Benchmark for calcite-type TiBO3

### Lattice constant c
| source | value | notes |
|---|---|---|
| PBE | 14.99 Å | calculated |
| PBEsol | 14.72 Å | calculated |
| r²SCAN | 14.84 Å | calculated |
| measured | 14.949 Å | diffraction |

### Lattice constant a
| source | value | notes |
|---|---|---|
| PBE | 4.702 Å | calculated |
| PBEsol | 4.662 Å | calculated |
| r²SCAN | 4.672 Å | calculated |
| measured | 4.672 Å | diffraction |

### Volume
| source | value | notes |
|---|---|---|
| r²SCAN | 9.4 Å³/atom | calculated |
| CHGNet 0.3.0 (machine-learned potential) | 9.593 Å³/atom | calculated |
| r2SCAN+rVV10 | 9.33 Å³/atom | calculated |
| PBE | 9.55 Å³/atom | calculated |
| PBEsol | 9.24 Å³/atom | calculated |
| PET-OMat-S (machine-learned potential) | 9.63 Å³/atom | calculated |
| SevenNet-l3i5 (machine-learned potential) | 9.569 Å³/atom | calculated |
| AM05 | 9.234 Å³/atom | calculated |
| measured | 9.42 Å³/atom | diffraction |